DFT results

Yb$_2$AmTaO$_6$ (space group P2$_1$/c) was studied in r2SCAN, where its volume equals 13.7 Å³/atom.
Tl$_3$Ca$_2$Cl$_7$ (space group Cmmm) was studied in r2SCAN+rVV10, where its volume equals 29.2 Å³/atom.
Within r2SCAN+rVV10, C$_{24}$H$_{36}$N$_{10}$Ni (space group P$\bar{1}$) is found to have a volume of 8.5 Å³/atom.
C$_{22}$H$_{20}$N$_2$O$_{18}$U$_2$ (space group P$\bar{1}$) was studied in r2SCAN+rVV10, where its volume equals 9.9 Å³/atom.
La$_3$Fe$_2$Ge$_7$ (space group Cmmm) was studied in r2SCAN, where its volume equals 20.7 Å³/atom.
Y$_4$Ag$_2$ZnAl (space group R$\bar{3}$m) was studied in r2SCAN, where its volume equals 23.7 Å³/atom.
Sr$_8$ZnGa$_2$ (space group C2/m) was studied in r2SCAN, where its volume equals 38.9 Å³/atom.
SrRhSi$_2$ (space group P2$_1$/m) was studied in r2SCAN, where its volume equals 19.3 Å³/atom.
Ba$_2$ZrH$_8$ (space group Pnma) was studied in r2SCAN, where its volume equals 13.7 Å³/atom.
Within r2SCAN+rVV10, C$_{24}$H$_{24}$MnN$_6$O$_{10}$ (space group P$\bar{1}$) is found to have a volume of 9.3 Å³/atom.
Within r2SCAN+U, CoPuO4(OH)2 (space group P-1) is found to have a volume of 10.5 Å³/atom.
Within r2SCAN+rVV10, C$_{40}$H$_{34}$N$_4$ (space group P$\bar{1}$) is found to have a volume of 8.9 Å³/atom.
Within r2SCAN, CaPdP (space group P$\bar{6}$m2) is found to have a volume of 19.9 Å³/atom.
Within r2SCAN, Bi$_3$AsO$_7$ (space group C222$_1$) is found to have a volume of 13.9 Å³/atom.
Within r2SCAN, SmYbS$_3$ (space group Cmcm) is found to have a volume of 22.9 Å³/atom.
Within r2SCAN, Sr$_2$GaZrS$_5$ (space group Cmc2$_1$) is found to have a volume of 23.0 Å³/atom.
Within r2SCAN, Ni$_7$Sn$_2$GeAs$_2$ (space group I4/mmm) is found to have a volume of 15.1 Å³/atom.
FeAu$_3$ (space group P4/mmm) was studied in r2SCAN, where its volume equals 16.4 Å³/atom.
Within r2SCAN, Mg6IrCu5 (space group Cmmm) is found to have a volume of 15.1 Å³/atom.
Within r2SCAN+rVV10, CuCrSnTe4 (space group Imma) is found to have a volume of 27.3 Å³/atom.
Ba4PbSe5 (space group I4) was studied in r2SCAN+rVV10, where its volume equals 34.9 Å³/atom.
Ba$_2$Pt$_4$ZnSb$_3$ (space group P$\bar{4}$m2) was studied in r2SCAN, where its volume equals 23.4 Å³/atom.
In experiments on NdTaO4 (C2/c), the volume is 13.06 Å³/atom (diffraction). neodymium orthotantalate (NdTaO$_4$) (space group P2$_1$/c) was studied in r2SCAN, where its volume equals 13.2 Å³/atom.
Within r2SCAN, YSc$_2$Rh (space group Pnma) is found to have a volume of 23.3 Å³/atom.
Within r2SCAN, La$_4$Rh$_3$Ga (space group Pmm2) is found to have a volume of 24.7 Å³/atom.
Rb$_3$PaTe$_4$ (space group Cmmm) was studied in r2SCAN+rVV10, where its volume equals 41.9 Å³/atom.
Within r2SCAN, Zr$_3$Ru$_2$Si$_4$ (space group C2/m) is found to have a volume of 16.4 Å³/atom.
Ca$_3$LaPt$_8$ (space group R3m) was studied in r2SCAN, where its volume equals 19.0 Å³/atom.
Within r2SCAN, K$_2$NaLiS$_2$ (space group Ibam) is found to have a volume of 23.7 Å³/atom.
CaPd$_2$Au$_3$ (space group P6/mmm) was studied in r2SCAN, where its volume equals 19.5 Å³/atom.
TiNiAu (space group I4mm) was studied in r2SCAN, where its volume equals 14.4 Å³/atom.
Rb3Ir2H9 (space group P63/mmc) was studied in r2SCAN, where its volume equals 16.4 Å³/atom.